Simulation summary

Compound	Space group	measured	Functional	Mean atomic volume [Å³/atom]
BaAg2Sn2	I4/mmm	volume = 26.26 Å³/atom (diffraction)	r2SCAN meta-GGA	27.0
silver zinc iodide Ag2ZnI4	I-42m	-	r2SCAN meta-GGA	37.0
LaRh5Si2	I4/mmm	-	r2SCAN meta-GGA	15.1
magnesium indium sulfide MgIn2S4	I-42m	MgIn2S4 (Fd-3m): volume = 21.80 Å³/atom (diffraction)	r2SCAN meta-GGA	25.4
strontium bismuth iodide Sr2BiI	R-3m	-	r2SCAN+rVV10	40.3
Ba2PCl	R-3m	volume = 35.15 Å³/atom (diffraction)	r2SCAN+rVV10	34.8